First-principles data

Task: estimate the DFT-PBEsol result for triclinic TaNb₂WO₈ (space group P1̄).
Answer: enthalpy of formation -2.4 eV/atom

Q: What does DFT-PBEsol give for a sheet of Hf3ZrSe8?
A: The enthalpy of formation is -1.3 eV/atom.

Task: estimate the PET-MAD-S 1.6 (machine-learned potential) result for monoclinic ordered GeS₀.₅Te₀.₁₂₅Se₀.₃₇₅ (space group Cm) (remark: doubtful: it includes the strain energy of another functional's geometry).
Answer: enthalpy of formation -0.2 eV/atom

Task: estimate the SevenNet-l3i5 (machine-learned potential) result for Nb2AsP (space group Imm2).
Answer: enthalpy of formation -0.8 eV/atom

Q: What does DFT-r2SCAN give for rhombohedral Cu₃TaTeSe₃ (space group R3m) (remark: doubtful: it includes the strain energy of another functional's geometry)?
A: The enthalpy of formation is -0.5 eV/atom.

Q: What does DFT (LDA) give for monoclinic TaMoSe₄ (space group Cm) (remark: doubtful: it includes the strain energy of another functional's geometry)?
A: The enthalpy of formation is -0.8 eV/atom.

Task: estimate the DFT (LDA) result for rhombohedral CdHfCl₆ (space group R3) (remark: doubtful: it includes the strain energy of another functional's geometry).
Answer: enthalpy of formation -1.7 eV/atom

Task: estimate the DFT-PBE result for orthorhombic Hf₃Co₂Ge₃ (space group Cmcm) (remark: doubtful: it includes the strain energy of another functional's geometry).
Answer: enthalpy of formation -0.6 eV/atom

Task: estimate the vdW-DF-C09 result for monoclinic GaAl₅PSb₄As (space group Pm) (remark: doubtful: it includes the strain energy of another functional's geometry).
Answer: enthalpy of formation -0.2 eV/atom

Task: estimate the DFT-PBEsol result for monoclinic InGaSc₄N₆ (space group Cm).
Answer: enthalpy of formation -1.3 eV/atom

Q: What does DFT-PBEsol give for alpha-HGaO₂?
A: The enthalpy of formation is -1.7 eV/atom.
Experimentally, it has a formation enthalpy of -705.1 kJ/mol (powder, from solubility measurements and heat-capacity entropy).

Q: What does WC give for hexagonal TaMoN₂ (space group P6₃/mmc) (remark: doubtful: it includes the strain energy of another functional's geometry)?
A: The enthalpy of formation is -0.9 eV/atom.

Q: What does PET-OMat-S (machine-learned potential) give for Li3SbS3 (space group R-3)?
A: The enthalpy of formation is -0.9 eV/atom.

Q: What does DFT-PBEsol give for monoclinic ordered AgAl₀.₅In₀.₅W₂O₈ (space group P2)?
A: The enthalpy of formation is -2.0 eV/atom.

Task: estimate the DFT (LDA) result for rhombohedral YInAlGaO₆ (space group R3) (remark: doubtful: it includes the strain energy of another functional's geometry).
Answer: enthalpy of formation -2.9 eV/atom

Q: What does PET-OMat-S (machine-learned potential) give for InGaN2 (space group P3m1)?
A: The enthalpy of formation is -0.2 eV/atom.